Calculations on the (100) surface plane of orthorhombic ordered InP0.4Sb0.6 (space group Imm2) (4.4 Å slab) with DFT-LDA yield an electron affinity of 3.9 eV.

Calculations on a Ba-for-La substitution (Ba_{La}) in hexagonal lanthanum vanadium germanide (LaVGe3) (space group P6_3/mmc) (substituted fraction x = 1/6) with r2SCAN meta-GGA yield a substitution energy of 1.2 eV.

With revPBE, we obtain for the (111) surface plane of fcc Ru (13.0 Å slab) a density of states within about 0.2 eV of the Fermi level of 1.269 states/eV per atom.

Calculations on cubic ordered Mg0.25Cd0.75O (space group Pm-3m) with PBE+D3(BJ) (remark: doubtful: it includes the strain energy of another functional's geometry) yield a formation energy of -1.4 eV/atom.

Calculations on Cd4STeSe2 (space group Pm) with DFT-LDA yield a transverse speed of sound in a polycrystal of 1.687 km/s and an elastic Debye temperature of 186.9 K.

Calculations on the (101) surface plane of tetragonal thallium gallium telluride (TlGaTe2) (space group I4/mcm) (10.5 Å slab) with GGA-PBEsol yield a surface energy of 0.4 J/m2.

With GGA-PBEsol, we obtain for a neutral vacant In site (Va_{In}) in indium arsenide (InAs) (cell size N_atoms = 32) (remark: doubtful) a net spin moment of the cell of 0.340 μB and a largest spin moment on one atom of 0.020 μB.

With GGA-PBEsol, we obtain for the (010) surface plane of monoclinic sodium lanthanum lutetium sulfide (Na2LaLuS4) (space group C2/m) (6.1 Å slab) (remark: doubtful: it includes the strain energy of another functional's geometry) a surface energy of 0.9 J/m2.

Calculations on the (0001) surface of D019 Ti3In (space group P63/mmc) (9.5 Å film) with DFT-LDA yield a density of states within about 0.2 eV of the Fermi level of 1.692 states/eV per atom.

Calculations on orthorhombic tantalum niobium tungsten oxide (TaNbW2O8) (space group Cmm2) with r2SCAN meta-GGA yield a density of states within about 0.4 eV of the Fermi level of 0.338 states/eV per atom and an energy of mixing from NbWO4 and TaWO4 in the P-421m structure of -1.949 meV/atom.

With PBE+D3(BJ), we obtain for PbSnI6 (space group R3) a bulk modulus of 12 GPa.

With r2SCAN meta-GGA, we obtain for the (010) surface plane of orthorhombic hafnium vanadium oxide (HfVO4) (space group Cmmm) (6.6 Å slab) a surface energy of 0.7 J/m2.

Experimentally, bulk NaCl (Fm-3m) has a band gap of 8.72 eV (from Wannier series limit, n=1 and 2 lines, optical exciton series). Calculations on the (001) surface plane of sodium chloride (NaCl) (11.2 Å slab) with PBE0@PBE yield a calculated band gap of 7.1 eV.

With PBE+D3(BJ), we obtain for a freestanding sheet of beta-MoTe2 (2L) a density of states within about 0.2 eV of the Fermi level of 0.306 states/eV per atom.

With SevenNet-0 (machine-learned potential), we obtain for Si substituting for Pd in L12 ScPd3 (space group Pm-3m) (1 in 24) a substitution energy of 0.0 eV.

Calculations on an As-for-Sb substitution (As_{Sb}) in Cr3Si-type Nb3Sb (substituted fraction x = 1/8) with r2SCAN meta-GGA yield a substitution energy of -0.1 eV.

With PBE+D3(BJ), we obtain for the (111) surface plane of L12 AuCu3 (8.7 Å slab) (remark: doubtful) a density of states within about 0.2 eV of the Fermi level of 0.212 states/eV per atom.

Experimentally, the (110) surface of ZnSe (F-43m) has an ionisation energy of 6.82 eV ((110) face, photothreshold). Calculations on the (110) surface plane of zinc selenide (ZnSe) (6.0 Å slab) with BLYP+D3(BJ) yield an ionization energy of 5.4 eV.

Calculations on tetragonal ordered CdTe0.5Se0.5 (space group P-4m2) with PBEsol0 yield a calculated band gap of 1.8 eV.

Calculations on a neutral Ge antisite on the Zn site (Ge_{Zn}) in kesterite Cu2ZnGeTe4 (referenced to the elemental phases, 40 atoms per supercell, biaxial ε_∥ = +0.8% in (001)) with DFT-LDA (remark: doubtful: it includes the strain energy of another functional's geometry) yield a formation energy of 1.5 eV.

With GGA-PBE, we obtain for the (010) surface plane of monoclinic intermetallic Pt2AgCu4Al3 (space group Cm) (4.2 Å slab) a mean distance to the nearest neighbour of 2.499 Å, a distance between the film's outermost nuclei of 2.577 Å and a shortest distance between two atoms of 2.448 Å.

Calculations on the (001) surface of LiGaO2 (space group P41212) (9.6 Å film) with GGA-PBEsol yield a surface energy of 1.4 J/m2.

Calculations on the (100) surface plane of monoclinic molybdenum ruthenium germanide (MoRuGe2) (space group P2_1) (14.7 Å slab) with GGA-PBEsol yield a work function of 4.6 eV.

Calculations on the (11-20) surface plane of WC-type NbN (space group P-6m2) (7.3 Å slab) with PW91 (remark: doubtful: it includes the strain energy of another functional's geometry) yield a surface energy of 3.0 J/m2.

With r2SCAN meta-GGA, we obtain for the (11-20) surface plane of rhombohedral AlBAs2 (space group R3m) (16.7 Å slab) an electron affinity of 4.4 eV.

Experiment gives GeSe (Pnma) an electron affinity of 4.27 eV (ionisation energy less the band gap). With GGA-PBEsol, we obtain for a freestanding sheet of α-GeSe (space group Pnma) (3L) an electron affinity of 3.7 eV.

With r2SCAN meta-GGA, we obtain for a film, in (100) orientation, of intermetallic Hf4PtCd (t_film ≈ 12 Å, surface ∥ parent {001}_tet) a work function of 4.2 eV.

Measurements on bulk SiO2 (P3121) find a band gap of 8.6 eV (XPS valence edge plus core-level electron energy loss onset). Calculations on the (0001) surface plane of quartz (SiO2) (space group P3_121) (10.9 Å slab) with HSEsol yield a calculated band gap of 5.3 eV.

Experiment gives undoped KTa0.5Nb0.5O3 (alloy) a band gap of 3.6 eV. With GGA-PBE, we obtain for a neutral vacant K site (Va_{K}) in tetragonal potassium tantalum niobium oxide (K2TaNbO6) (space group P4/mmm) (cell size N_atoms = 30) a calculated widest gap near the Fermi level of 1.683 eV and a calculated gap between filled and empty levels of 0.000 eV.

Calculations on the (110) surface plane of rock-salt SnTe (4.5 Å slab) with GGA-PBE yield a surface energy of 0.1 J/m2.

Calculations on NiAs-type NiS with GGA-PBE yield a density of states within about 0.4 eV of the Fermi level of 0.768 states/eV per atom.

Calculations on SnCa3Hf4O12 (space group Im-3) with HSE06@PBE yield a calculated band gap of 5.5 eV.